Simulation summary

When Al₄As₃Sb (Cm) is calculated with r2SCAN+D3(BJ) (remark: doubtful), the mean electron effective mass is 0.33 electron masses.
When Pb3HfSn2O9 (Cmmm) is calculated with LDA, the density is 9.809 g/cm³, the mean distance to the nearest neighbour is 2.162 Å, the lattice constant a is 5.722 Å, the lattice constant b is 17.20 Å, the lattice constant c is 4.066 Å and the mean distance from the Sn site to its 6 nearest neighbours is 2.025 Å.
Experimentally, CdGeP2 (I-42d) has a band gap of 1.8 eV. When chalcopyrite CdGeP2 (I-42d) is calculated with HSE06@PBE, the calculated smallest direct gap is 1.323 eV.
When AlP (P6₃/mmc) is calculated with optB88-vdW, the volume is 26.2 Å³ per atom.
We ran rVV10 on Sn₄SSe₄Te₃ (Pm) (cell parameters taken from Mo₄SSe₄Te₃) and found that its mean distance to the nearest neighbour is 2.669 Å and its mean distance from the Sn site to its 6 nearest neighbours is 2.956 Å.
Experiment gives GeS (Pnma) a volume of 20.48 Å³/atom (diffraction). When rock-salt GeS (Fm3̄m) is calculated with optB88-vdW, the volume is 20.8 Å³ per atom.
When BaGaSnH (P3m1) is calculated with LDA, the formation energy is -0.61 eV per atom.
When RuIr (P-6m2) (-3.6% biaxial strain in the (0001) plane) is calculated with PBE, the strain normal to the (0001) plane is 2.242 %.
When CoNi₃AgCd₃ (P4mm) is calculated with PBE, the lattice constant a is 4.182 Å, the lattice constant c is 7.084 Å, the density is 9.117 g/cm³ and the mean distance to the nearest neighbour is 2.605 Å.
We ran HSE06 on CdHgBr₄ (P4̄m2) (ε_biax = +1% in the (001) plane) and found that its calculated smallest direct gap is 2.618 eV.
When LiMg₁₄Hf (Amm2) is calculated with PBEsol, the density of states within about 0.4 eV of the Fermi level is 0.494 states/eV per atom.
When NbNi₃ (I4/mmm) (at 6 gigapascals) is calculated with BLYP, the calculated band gap is 0.00 eV.
When B₃P₂As (I4̄m2) (ε_[100] = -0.5%, uniaxial) is calculated with GFN1-xTB (tight binding), the calculated smallest direct gap is 1.965 eV.
We ran r2SCAN on macedonite (PbTiO₃) (remark: doubtful) and found that its mean electron effective mass is 0.94 electron masses.
Experimentally, unstrained AlSb (F-43m) has a highest zone-centre phonon of 319 cm⁻¹ (infrared reststrahlen reflectivity). When cubic AlSb (under biaxial strain of -3.6% in the (001) plane, other dimensions fixed) is calculated with PET-MAD-S 1.6+D3(BJ) (machine-learned potential) (remark: without LO-TO splitting), the highest zone-center phonon frequency is 340 cm⁻¹.
We ran PBE on TiO₂(B) (at 6 gigapascals) and found that its lowest optical phonon at the zone centre (negative if imaginary) is 120.6 cm⁻¹.
When ZnAl₂Se₄ (Ama2) is calculated with r2SCAN (remark: doubtful: it includes the strain energy of another functional's geometry), the energy relative to the I-4 order is 20.84 meV/atom.
We ran LDA on TiSiO₄ (Cmmm) and found that its hole mass (harmonic mean over directions) is 1.864 m_e.
When Ga5AlN6 (Cm) is calculated with HSE06@PBE, the calculated band gap is 3.31 eV.
When LaCu₂InO₄ (C2/m) (ε_biax = -2% in the (001) plane) is calculated with HSE03, the calculated smallest direct gap is 2.383 eV.
When Sc₄YB₂N₇ (Cm) is calculated with PET-OMat-S (machine-learned potential), the shear modulus (Hill average) is 64.75 GPa, the Young's modulus (Hill average) is 164.1 GPa, the Poisson's ratio (Hill average) is 0.267, the longitudinal speed of sound in a polycrystal is 7.300 km/s, the transverse speed of sound in a polycrystal is 4.115 km/s and the elastic Debye temperature is 594.5 K.
We ran PBE+U on RbNa₃Mn₂F₁₂ (P4̄m2) and found that its largest spin moment on one atom is 2.970 μB.
When PdSe₂ (Pa3̄) (under biaxial strain of +1.5% in the (110) plane, other dimensions fixed) is calculated with r2SCAN, the density of states within about 0.4 eV of the Fermi level is 0.576 states/eV per atom, the energy relative to the unstrained cell is 5.278 meV/atom and the mean in-plane stress, positive in tension is 2.712 GPa.
We ran rev-vdW-DF2 on Ca₂GaSn (Amm2) and found that its formation energy is -0.60 eV per atom.